DFT results

When monoclinic lanthanum bismuth telluride (La₄Bi₃Te) [P2/c] (under biaxial strain of -1% in the (100) plane) is calculated with HSE06 hybrid DFT, the cell volume per atom is 35.4 A^3/atom.
We ran HSEsol on orthorhombic lutetium zirconium silicide (LuZrSi₂) [Amm2] and found that its cell volume per atom is 18.2 A^3/atom.
We ran PET-OMat-S (machine-learned potential) on Rh4NiFe5 [P3m1] and found that its heat of formation is 0.06 eV atom⁻¹.
When rhombohedral SnGe₁₂Si [R3m] (pressure: 6 GPa) is calculated with GGA-PBEsol, the cell volume per atom is 21.7 A^3/atom.
We ran HSE06 hybrid DFT on tetragonal copper scandium sulfide (CuScS₂) [P4̄m2] (using the CuInS₂ cell parameters) and found that its calculated min. direct gap is 2.960 eV and its median optical excitation energy is 6.008 eV. Experiment gives unstrained CuScS2 (P3m1) a smallest direct gap of 2.3 eV (optical absorption).
We ran HSE06 hybrid DFT on triclinic Li₂InAlS₂TeSe [P1] (remark: doubtful: it includes the strain energy of another functional's geometry) and found that its heat of formation is -1.08 eV atom⁻¹.
We ran rVV10 on 6R-tantalum diselenide (-1% uniaxial deformation along [112̄0]) and found that its calculated bandgap is 0.00 eV. When unstrained TaSe2 (2H, P63/mmc) is measured, the band gap is 0 eV (a metal, no gap).
When monoclinic GaAsO₄ (gallium arsenate) [P2₁/c] (using the ScAsO₄ cell parameters) is calculated with GGA-PBEsol, the modulus of rigidity (Hill average) is 93.27 GPa, the Young's modulus (Voigt–Reuss–Hill average) is 226.9 GPa, the isotropic Poisson ratio (VRH) is 0.217, the longitudinal wave speed c_L in a polycrystal is 6.835 km s⁻¹, the isotropic aggregate V_S is 4.111 km s⁻¹ and the elastic-constant Debye temperature T_D is 618.9 K.